Simulation summary

1. WHfN2 (Pnma, orthorhombic): DFT (r2SCAN) compression modulus 320 GPa
2. Ca2Ge (Pnma, orthorhombic): DFT (r2SCAN) compression modulus 38 GPa
3. LuFe6Sn6 (P6/mmm): DFT (r2SCAN) compression modulus 105 GPa
4. Si2ON2 (Cmc2_1, orthorhombic): r2SCAN+rVV10 compression modulus 126 GPa
5. Ga2Pt3Er (P6_3/mmc, hexagonal): DFT (r2SCAN) compression modulus 160 GPa
6. V2CrCsO7 (P2/c, monoclinic): DFT (r2SCAN) compression modulus 69 GPa
7. ZrNbH4 (P4/mmm): DFT (r2SCAN) compression modulus 160 GPa
8. Ga3CuP2Se2 (P-4m2, tetragonal): r2SCAN+rVV10 compression modulus 81 GPa
9. YVFe11 (Imm2): DFT (r2SCAN) compression modulus 144 GPa
10. Cd6Ba11Sb12 (C2/m, monoclinic): r2SCAN+rVV10 compression modulus 35 GPa
11. ZnSn2O5 (Cmcm): DFT (r2SCAN) compression modulus 160 GPa
12. Na2Zn2O3 (P43212): DFT (r2SCAN) compression modulus 87 GPa
13. maleevite (BaSi2B2O8): DFT (r2SCAN) compression modulus 76 GPa
14. AlMoB MAB phase (Cmcm, orthorhombic): DFT (r2SCAN) compression modulus 225 GPa; vs observed: bulk modulus 232.9 GPa (layered orthorhombic AlMoB, ceramic, 300 K, resonant ultrasound spectroscopy)
15. BiSnLa (Cmcm, orthorhombic): DFT (r2SCAN) compression modulus 54 GPa
16. Mg3RuO6 (R-3): DFT (r2SCAN) compression modulus 143 GPa
17. LiGaO2 (Pna21): DFT (r2SCAN) compression modulus 95 GPa
18. ZnAu2C4N4 (C2/c, monoclinic): r2SCAN+rVV10 compression modulus 32 GPa; vs observed: ZnAu2C4N4 (P6422): bulk modulus 16.7 GPa (give or take 1.6, at 298 K)
19. Ca2HgSb (Amm2): r2SCAN+rVV10 compression modulus 45 GPa
20. MgTi4N5 (Immm): DFT (r2SCAN) compression modulus 269 GPa
21. AgLi2Sb (F-43m, cubic): r2SCAN+rVV10 compression modulus 53 GPa
22. Sc2BaTe4 (Pnma, orthorhombic): r2SCAN+rVV10 compression modulus 48 GPa
23. Ti4Ni4Ge7 (I4/mmm): DFT (r2SCAN) compression modulus 160 GPa
24. Y2SrTe4 (P2/m, monoclinic): DFT (r2SCAN) compression modulus 33 GPa